First-principles data

Compound, Space group, Case, experiment, Method, Remark, Result
ε-Cu₃Sn(100), No. 59, 8.5 Å film, -, r2SCAN, -, DOS within ~0.2 eV of EF 0.314 states/eV per atom
NbSSe, -, "neutral Se vacancy defect (Vac(Se)) in a sheet, 36-atom cell", -, PBEsol, -, vertical distance between the top and bottom atoms 3.306 Å; mean radial shift ⟨Δr⟩ of the defect's first neighbours (negative if inward) 0.258 Å; greatest distance moved by any host atom 0.553 Å
low cristobalite (SiO₂), -, "neutral interstitial Cu (Cuᵢ), 24-atom cell, O-rich", -, r2SCAN, doubtful: it includes the strain energy of another functional's geometry, formation enthalpy 4.1 eV
In₄Al₃GaP₆As₂, No. 6, -, -, PW91, doubtful: it includes the strain energy of another functional's geometry, "energy of mixing ΔE_mix (reference states: In₂Ga₂P₃As and In₂Al₂P₃As, both in space group R3m) 0.574 meV per atom"
AgMg₂, No. 194, -, -, LDA, -, DOS within ~0.4 eV of EF 0.267 states/eV per atom
Ti₄CSe, No. 22, -, -, LDA, -, DOS within ~0.4 eV of EF 0.834 states/eV per atom
CsCl-type FeAl(110), -, 8.2 Å film, -, MEAM (force field), -, surface formation energy 1.7 J m-2
Ta2TiC3, Immm, -, -, MACE-MPA-0 (machine-learned potential), -, atomic volume 11 Å3/atom
BaSrSi₄, No. 20, -, -, HSE06, doubtful: it includes the strain energy of another functional's geometry, "energy of mixing ΔE_mix (reference states: BaSi₂ and SrSi₂, both in space group P4332) 2.339 meV per atom"
MgSn₃O₄, No. 25, "neutral Sn vacancy defect (Vac(Sn)) (site 1 of 2), 32-atom cell, from the pure elements", -, r2SCAN+D3(BJ), -, formation enthalpy 3.0 eV
Li₂H₂SeO₅, No. 4, -, "volume = 11.30 Å³/atom (293 K, diffraction)", PBE+D3, -, atomic volume 11 Å3/atom
In₃GaSe₄, No. 8, "two-dimensional crystal, 1 layer", -, PBEsol+D3, -, calculated E_gap 1.5 eV
Sc2BiAlO6, R-3, -, -, AM05, -, atomic volume 12 Å3/atom
Al₄HfZrC₅, No. 160, -, -, PET-MAD-S 1.6 (machine-learned potential), -, formation energy per atom -0.6 eV/atom
Mn2InB2, Cmmm, "(100) surface, 4.3 Å film", -, rev-vdW-DF2, doubtful, calculated E_gap 0.0 eV
MoSeTe, No. 164, "two-dimensional crystal, 4 layers", -, PBE+D3(BJ), -, valence band maximum below the vacuum level 4.1 eV
InGaSb₂, No. 156, -, -, PET-OMat-S+D3(BJ) (machine-learned potential), -, compression modulus 43 GPa
Hg₂TeSe, No. 115, -, -, PBEsol, -, density ρ 7.956 g cm⁻³; mean nearest-neighbour (NN) spacing 2.715 Å; average distance from Te to its 4 nearest neighbors 2.796 Å; average distance from Se to its 4 nearest neighbors 2.689 Å
Al₄P₃As, No. 6, "neutral antisite Al on the P sublattice (Al(P)) (site 1 of 3), 32-atom cell", -, PBE0@PBE, -, calculated energy gap between occupied and unoccupied states 1.162 eV; total magnetization of the cell 2 Bohr magnetons; maximum local spin moment 0.197 Bohr magnetons
WGeSi(110), No. 107, 11.5 Å film, -, PBE, -, surface formation energy 2.0 J m-2
AlIn₃N₄, No. 215, -, -, optB88-vdW, -, "G_VRH 58.66 GPa; Young's modulus (Voigt–Reuss–Hill average) 153.1 GPa; energy of mixing ΔE_mix (reference states: AlN and InN, both in space group F4̄3m) 43.42 meV per atom; polycrystalline Poisson's ratio ν (Hill average) 0.304; empirical Vickers hardness estimate 8.858 GPa; vL (polycrystal) 5.893 km/s"
Cs₂CuF₆, No. 225, "O replacing F (O(F)), 4.17% O", -, PBEsol, doubtful, DOS within ~0.4 eV of EF 0.449 states/eV per atom; spin polarisation in the vicinity of the Fermi level 49.18 %; total magnetization of the cell 3.786 Bohr magnetons
BaSn₃, No. 194, -, formation enthalpy = -189 kJ/mol (from Ba and grey Sn), PET-OMAD-S (machine-learned potential), -, formation energy per atom -0.5 eV/atom
CaBiS2F, P4/nmm, "sheet, 2 layers", -, HSE03, -, calculated E_gap 0.8 eV
Au3In, Pmmn, "(001) surface, 10.2 Å film", -, LDA, -, DOS within ~0.2 eV of EF 0.355 states/eV per atom
TiMoW₂Fe₈, No. 156, -, -, PBEsol, doubtful: it includes the strain energy of another functional's geometry, formation energy per atom 0.0 eV/atom
AlN(110), No. 216, 14.0 Å film, "AlN (P63mc): ionisation energy = 9.5 eV (air-exposed epitaxial film, unchanged after sputter and anneal, synchrotron ARUPS)", RPBE, -, valence band maximum below the vacuum level 5.6 eV
NbMoCN, P3m1, -, -, r2SCAN, -, DOS within ~0.4 eV of EF 0.311 states/eV per atom
GaAlN₂, No. 8, "neutral Ga vacancy defect (Vac(Ga)) (site 2 of 3), 24-atom cell", -, TPSS, -, maximum local spin moment 0.514 Bohr magnetons
Ta₂WSi₆(001), No. 21, 19.6 Å film, -, PBE, -, WF 4.1 eV
ZnS, No. 136, "neutral S vacancy defect (Vac(S)), 32-atom cell, S-rich", -, revPBE, doubtful: it includes the strain energy of another functional's geometry, formation enthalpy 3.1 eV
α-WP₂, -, -, "a = 8.49, b = 3.162, c = 7.456 Å (alpha, monoclinic OsGe2-type, single crystal, single-crystal X-ray diffraction, on the paper's own axes), density = 9.3 g/cm³ (α)", PBEsol, -, a 8.461 Å; b-axis length 3.150 Å; c lattice constant 7.453 Å; density ρ 9.419 g cm⁻³; mean nearest-neighbour (NN) spacing 2.379 Å; conventional-cell β 119.2 degrees